DFT results

We ran vdW-DF-cx on Cu2ZnSnS4 (I-42m) and found that its volume is 20 Å³ per atom. Experiment gives Cu2ZnSnS4 (I-4) a volume of 20.02 Å³/atom (293 K, diffraction).